First-principles data

formula; symmetry; system; functional; remark; result; measured
tetragonal Na2 Rb1 Se4 Ta1; I-42m, no. 121; -; DFT (PBEsol); -; C44 4.77 GPa; -
Nb2WCN2; P-6m2; F substituting for N, 1 in 8; r2SCAN meta-GGA; -; substitution energy 1.74 eV; -
trigonal Au2 La1 Mg1 Zn2; P-3m1, no. 164; (10-10) surface plane, thickness t = 3.9 Å; AM05; -; electron work function 3.73 eV; -
Zn2In2S5; R3m; -; PET-OMAD-S+D3(BJ) (machine-learned potential); -; atomic volume 20.9 Å³ per atom; volume = 22.00 Å³/atom (diffraction)
orthorhombic Hf1 N2 Ti2; Immm, no. 71; (100) surface plane, thickness t = 9.3 Å; HSE06 hybrid DFT; doubtful: it includes the strain energy of another functional's geometry; surface formation energy 2.96 J/m2; -
orthorhombic Mg1 O3 V1; Cmcm, no. 63; -; DD-PBE0; doubtful; computed largest gap near E_F 5.061 eV; -
tetragonal Cs4 O4 Ru1; I4/m, no. 87; (100) surface plane, thickness t = 17.0 Å; DFT (PBEsol); not the ground state; computed E_g 0.25 eV; -
orthorhombic O6 Ti2 V1; Pnnm, no. 58; (100) surface plane, thickness t = 9.3 Å; optB88-vdW; -; electron work function 5.35 eV; -
trigonal Ag1 Cl3 Mg1; P-31m, no. 162; (10-10) surface plane, thickness t = 5.7 Å; HSE06 hybrid DFT; -; electron affinity (EA) 3.51 eV; -
Be2Sn2P3Sb; P1; -; HSE03; -; computed E_g 0.84 eV; -
tetragonal Al3 Co2 Ru1; P4/mmm, no. 123; Mn(Ru) defect, 1 out of 4; DFT (PBEsol); -; "density of states within about 0.4 eV of the Fermi energy 0.517 states/eV per atom; spin polarization near E_F -14.87 %; total magnetization of the cell 2.621 μ_B; highest spin moment of any atom 2.468 μ_B"; -
rhombohedral Hg1 Se1 Te4 Zn4; R3m, no. 160; (11-20) surface plane, thickness t = 6.4 Å; DFT (PBEsol); -; surface formation energy 0.28 J/m2; -